Simulation summary

InGaAl2P4 (space group P-42m), +2.4% uniaxial strain along [001]
functional: PBEsol on HSE06 bands+SOC
spherically averaged electron mobility μn (300 K): 260.8 cm2/V·s
μn (∥ stress, 300 K): 310.7 cm2/V·s
mean electron mobility transverse to the applied stress at 300 K: 235.8 cm2/V·s
orientation-averaged mobility of holes at 300 K: 176.6 cm2/V·s
hole mobility along the stress direction at 300 K: 163.1 cm2/V·s
mean transverse hole mobility μh (⊥ loading axis, T = 300 K): 183.4 cm2/V·s

GaBAs2 (space group #160)
functional: PBEsol on HSE06 bands+SOC
spherically averaged electron mobility μn (300 K): 254.7 cm2/V·s
electron mobility (⊥ c, 300 K): 262.3 cm2/V·s
μe along c at 300 K: 239.5 cm2/V·s
orientation-averaged mobility of holes at 300 K: 986.0 cm2/V·s
300 K ab-plane hole mobility μh: 1256 cm2/V·s
out-of-plane (c-axis) hole mobility at 300 K: 446.9 cm2/V·s

Li2BaSrAs2 (space group P-3m1)
functional: PBEsol on HSE06 bands+SOC
spherically averaged electron mobility μn (300 K): 33.97 cm2/V·s
electron mobility (⊥ c, 300 K): 44.47 cm2/V·s
μe along c at 300 K: 12.97 cm2/V·s
orientation-averaged mobility of holes at 300 K: 79.68 cm2/V·s
300 K ab-plane hole mobility μh: 72.05 cm2/V·s
out-of-plane (c-axis) hole mobility at 300 K: 94.92 cm2/V·s

zinc-blende CdTe (space group #216)
functional: PBEsol on HSE06 bands+SOC
spherically averaged electron mobility μn (300 K): 1181 cm2/V·s
orientation-averaged mobility of holes at 300 K: 87.53 cm2/V·s
experiment: electron mobility 1100 cm²/(V s) (zincblende), hole mobility 100 cm²/(V s) (zinc blende, approximate)

GaAlB2N4 (space group #160), (0001) biaxial strain, ε = +2%
functional: PBEsol on HSE06 bands+SOC
spherically averaged electron mobility μn (300 K): 132.7 cm2/V·s
average electron mobility in the strained plane at 300 K: 113.2 cm2/V·s
cross-plane electron mobility (normal to the strained plane, 300 K): 171.7 cm2/V·s

GaAlN2 (space group Pmmn), -3% biaxial strain in the (100) plane
functional: PBEsol on HSE06 bands+SOC
spherically averaged electron mobility μn (300 K): 574.5 cm2/V·s
average electron mobility in the strained plane at 300 K: 532.0 cm2/V·s
cross-plane electron mobility (normal to the strained plane, 300 K): 659.6 cm2/V·s
orientation-averaged mobility of holes at 300 K: 76.94 cm2/V·s
μp (∥ strained plane, avg., 300 K): 106.7 cm2/V·s
component of the hole mobility tensor normal to the strained plane at 300 K: 17.34 cm2/V·s
experiment: Al0.5Ga0.5N (alloy, P63mc): electron mobility 33.6 cm²/(V s) (film, doped, 1.4e+18 carriers per cm³, 295 K, Hall mobility, van der Pauw Hall effect); Al0.5Ga0.5N (alloy, wurtzite, P63mc): hole mobility 2.7 cm²/(V s) (film, 2.2e+17 carriers per cm³, p-type, Mg-doped, on AlN/sapphire template)

ScGa2N3 (space group #44)
functional: PBEsol on HSE06 bands+SOC
spherically averaged electron mobility μn (300 K): 867.0 cm2/V·s
orientation-averaged mobility of holes at 300 K: 33.48 cm2/V·s

BaSrTe2 (space group R3m)
functional: PBEsol on HSE06 bands+SOC
spherically averaged electron mobility μn (300 K): 36.14 cm2/V·s
electron mobility (⊥ c, 300 K): 38.42 cm2/V·s
μe along c at 300 K: 31.59 cm2/V·s
orientation-averaged mobility of holes at 300 K: 39.61 cm2/V·s
300 K ab-plane hole mobility μh: 25.15 cm2/V·s
out-of-plane (c-axis) hole mobility at 300 K: 68.52 cm2/V·s

BaSn2Te3 (space group #164)
functional: PBEsol on HSE06 bands+SOC
spherically averaged electron mobility μn (300 K): 170.0 cm2/V·s
electron mobility (⊥ c, 300 K): 223.4 cm2/V·s
μe along c at 300 K: 63.24 cm2/V·s
orientation-averaged mobility of holes at 300 K: 135.6 cm2/V·s
300 K ab-plane hole mobility μh: 170.8 cm2/V·s
out-of-plane (c-axis) hole mobility at 300 K: 65.17 cm2/V·s

InGaSe2 (space group #8)
functional: PBEsol on HSE06 bands+SOC
spherically averaged electron mobility μn (300 K): 316.9 cm2/V·s
orientation-averaged mobility of holes at 300 K: 105.4 cm2/V·s

ScAlN2 (space group #156), (11-20) biaxial strain, ε = -1%
functional: PBEsol on HSE06 bands+SOC
spherically averaged electron mobility μn (300 K): 50.79 cm2/V·s
average electron mobility in the strained plane at 300 K: 39.25 cm2/V·s
cross-plane electron mobility (normal to the strained plane, 300 K): 73.86 cm2/V·s

wurtzite ZnTe, at 2 gigapascals
functional: PBEsol on HSE06 bands+SOC
spherically averaged electron mobility μn (300 K): 1115 cm2/V·s
electron mobility (⊥ c, 300 K): 1072 cm2/V·s
μe along c at 300 K: 1201 cm2/V·s
orientation-averaged mobility of holes at 300 K: 195.3 cm2/V·s
300 K ab-plane hole mobility μh: 237.0 cm2/V·s
out-of-plane (c-axis) hole mobility at 300 K: 112.0 cm2/V·s
experiment: ZnTe (F-43m): hole mobility 0.01 m²/(V s) (300 K, p-type); ZnTe (F-43m) at ambient pressure: hole mobility 100 cm²/(V s) (298 K); ZnTe (sphalerite, F-43m) at ambient pressure: electron mobility 340 cm²/(V s) (298 K); ZnTe (zincblende, F-43m) at ambient pressure: electron mobility 340 cm²/(V s) (300 K, intrinsic), electron mobility 340 cm²/(V s) (300 K)

CaMg2N2 (space group #164)
functional: PBEsol on HSE06 bands+SOC
spherically averaged electron mobility μn (300 K): 346.4 cm2/V·s
electron mobility (⊥ c, 300 K): 313.8 cm2/V·s
μe along c at 300 K: 411.7 cm2/V·s
μn (∥ stress, 300 K): 411.7 cm2/V·s
mean electron mobility transverse to the applied stress at 300 K: 313.8 cm2/V·s

MgZn3O4 (space group #166)
functional: PBEsol on HSE06 bands+SOC
spherically averaged electron mobility μn (300 K): 290.8 cm2/V·s
electron mobility (⊥ c, 300 K): 287.0 cm2/V·s
μe along c at 300 K: 298.3 cm2/V·s

YWN3 (space group #6), (001) biaxial strain, ε = +2.4%
functional: PBEsol on HSE06 bands+SOC
spherically averaged electron mobility μn (300 K): 77.34 cm2/V·s
average electron mobility in the strained plane at 300 K: 100.5 cm2/V·s
cross-plane electron mobility (normal to the strained plane, 300 K): 31.06 cm2/V·s
orientation-averaged mobility of holes at 300 K: 48.99 cm2/V·s
μp (∥ strained plane, avg., 300 K): 61.96 cm2/V·s
component of the hole mobility tensor normal to the strained plane at 300 K: 23.04 cm2/V·s

RbGaSbH (space group #156)
functional: PBEsol on HSE06 bands+SOC
spherically averaged electron mobility μn (300 K): 1323 cm2/V·s
electron mobility (⊥ c, 300 K): 1857 cm2/V·s
μe along c at 300 K: 255.4 cm2/V·s
orientation-averaged mobility of holes at 300 K: 259.5 cm2/V·s
300 K ab-plane hole mobility μh: 385.7 cm2/V·s
out-of-plane (c-axis) hole mobility at 300 K: 6.986 cm2/V·s

wurtzite AlN
functional: PBEsol on HSE06 bands+SOC
spherically averaged electron mobility μn (300 K): 841.6 cm2/V·s
electron mobility (⊥ c, 300 K): 969.5 cm2/V·s
μe along c at 300 K: 585.6 cm2/V·s
average electron mobility in the strained plane at 300 K: 777.6 cm2/V·s
cross-plane electron mobility (normal to the strained plane, 300 K): 969.5 cm2/V·s
orientation-averaged mobility of holes at 300 K: 73.12 cm2/V·s
experiment: electron mobility 426 cm²/(V s), hole mobility 14 cm²/(V s) (298 K)

layered hexagonal MgMoN2
functional: PBEsol on HSE06 bands+SOC
spherically averaged electron mobility μn (300 K): 156.7 cm2/V·s
electron mobility (⊥ c, 300 K): 235.0 cm2/V·s
μe along c at 300 K: 0.005 cm2/V·s
average electron mobility in the strained plane at 300 K: 117.5 cm2/V·s
cross-plane electron mobility (normal to the strained plane, 300 K): 235.0 cm2/V·s
orientation-averaged mobility of holes at 300 K: 509.0 cm2/V·s

MgZnO2 (space group P4/nmm), -1% biaxial strain in the (001) plane
functional: PBEsol on HSE06 bands+SOC
spherically averaged electron mobility μn (300 K): 257.4 cm2/V·s
average electron mobility in the strained plane at 300 K: 269.0 cm2/V·s
cross-plane electron mobility (normal to the strained plane, 300 K): 234.3 cm2/V·s

MgCdZn2O4 (space group I-4m2)
functional: PBEsol on HSE06 bands+SOC
spherically averaged electron mobility μn (300 K): 199.6 cm2/V·s
electron mobility (⊥ c, 300 K): 199.6 cm2/V·s
μe along c at 300 K: 199.7 cm2/V·s
average electron mobility in the strained plane at 300 K: 199.6 cm2/V·s
cross-plane electron mobility (normal to the strained plane, 300 K): 199.7 cm2/V·s

Sr2SSe (space group #123)
functional: PBEsol on HSE06 bands+SOC
spherically averaged electron mobility μn (300 K): 48.16 cm2/V·s
electron mobility (⊥ c, 300 K): 49.65 cm2/V·s
μe along c at 300 K: 45.17 cm2/V·s
average electron mobility in the strained plane at 300 K: 47.41 cm2/V·s
cross-plane electron mobility (normal to the strained plane, 300 K): 49.65 cm2/V·s

SnSi7 (space group P-4m2)
functional: PBEsol on HSE06 bands+SOC
spherically averaged electron mobility μn (300 K): 721.7 cm2/V·s
electron mobility (⊥ c, 300 K): 1027 cm2/V·s
μe along c at 300 K: 110.2 cm2/V·s
orientation-averaged mobility of holes at 300 K: 2641 cm2/V·s
300 K ab-plane hole mobility μh: 2783 cm2/V·s
out-of-plane (c-axis) hole mobility at 300 K: 2356 cm2/V·s

InAlPSb (space group #25), (001) biaxial strain, ε = -3%
functional: PBEsol on HSE06 bands+SOC
spherically averaged electron mobility μn (300 K): 832.6 cm2/V·s
average electron mobility in the strained plane at 300 K: 754.7 cm2/V·s
cross-plane electron mobility (normal to the strained plane, 300 K): 988.4 cm2/V·s
orientation-averaged mobility of holes at 300 K: 392.1 cm2/V·s
μp (∥ strained plane, avg., 300 K): 460.1 cm2/V·s
component of the hole mobility tensor normal to the strained plane at 300 K: 256.0 cm2/V·s

ScInAl2N4 (space group #166), (0001) biaxial strain, ε = -1.2%
functional: PBEsol on HSE06 bands+SOC
spherically averaged electron mobility μn (300 K): 234.7 cm2/V·s
average electron mobility in the strained plane at 300 K: 255.8 cm2/V·s
cross-plane electron mobility (normal to the strained plane, 300 K): 192.5 cm2/V·s
μp (∥ strained plane, avg., 300 K): 48.80 cm2/V·s

zinc-blende AlAs
functional: PBEsol on HSE06 bands+SOC
spherically averaged electron mobility μn (300 K): 479.3 cm2/V·s
average electron mobility in the strained plane at 300 K: 479.3 cm2/V·s
cross-plane electron mobility (normal to the strained plane, 300 K): 479.3 cm2/V·s
orientation-averaged mobility of holes at 300 K: 195.8 cm2/V·s
μp (∥ strained plane, avg., 300 K): 195.8 cm2/V·s
component of the hole mobility tensor normal to the strained plane at 300 K: 195.8 cm2/V·s
experiment: electron mobility 280 cm²/(V s) (zincblende, 300 K), hole mobility 105 cm²/(V s) (zincblende)

AlBN2 (space group #160), shear strain of +0.75% between the [1-100] and [0001] directions
functional: PBEsol on HSE06 bands+SOC
spherically averaged electron mobility μn (300 K): 253.9 cm2/V·s

AlSiS (space group R-3m), -0.75% biaxial strain in the (0001) plane
functional: PBEsol on HSE06 bands+SOC
remark: doubtful
spherically averaged electron mobility μn (300 K): 66.15 cm2/V·s
cross-plane electron mobility (normal to the strained plane, 300 K): 55.15 cm2/V·s
component of the hole mobility tensor normal to the strained plane at 300 K: 0.000 cm2/V·s

Ca3S2Se (space group #164)
functional: PBEsol on HSE06 bands+SOC
spherically averaged electron mobility μn (300 K): 72.05 cm2/V·s
electron mobility (⊥ c, 300 K): 72.33 cm2/V·s
μe along c at 300 K: 71.47 cm2/V·s
orientation-averaged mobility of holes at 300 K: 28.80 cm2/V·s
300 K ab-plane hole mobility μh: 35.72 cm2/V·s
out-of-plane (c-axis) hole mobility at 300 K: 14.96 cm2/V·s

Al2SSe2 (space group #8)
functional: PBEsol on HSE06 bands+SOC
spherically averaged electron mobility μn (300 K): 120.5 cm2/V·s
orientation-averaged mobility of holes at 300 K: 20.41 cm2/V·s

KLiSe (space group #187)
functional: PBEsol on HSE06 bands+SOC
spherically averaged electron mobility μn (300 K): 66.97 cm2/V·s
electron mobility (⊥ c, 300 K): 62.56 cm2/V·s
μe along c at 300 K: 75.79 cm2/V·s

LiNbOsSi (space group #216)
functional: PBEsol on HSE06 bands+SOC
spherically averaged electron mobility μn (300 K): 507.1 cm2/V·s
orientation-averaged mobility of holes at 300 K: 189.0 cm2/V·s

WSSe (space group #160)
functional: PBEsol on HSE06 bands+SOC
spherically averaged electron mobility μn (300 K): 629.1 cm2/V·s
electron mobility (⊥ c, 300 K): 607.6 cm2/V·s
μe along c at 300 K: 671.9 cm2/V·s
orientation-averaged mobility of holes at 300 K: 389.5 cm2/V·s
300 K ab-plane hole mobility μh: 469.9 cm2/V·s
out-of-plane (c-axis) hole mobility at 300 K: 228.8 cm2/V·s